Calculated properties

In experiments on RbMnAs (P4/nmm), the ordered moment is 4.05 μB (powder, for Mn, 10.6 K, neutron diffraction). When rubidium manganese arsenide (RbMnAs) (P4/nmm) is calculated with optB88-vdW (remark: doubtful: this method may have relaxed the cell to another structure than the given one), the electronic DOS in a window of about ±0.4 eV centered on the Fermi energy is 0.477 states/eV per atom and the highest spin moment of any atom is 3.172 μ_B.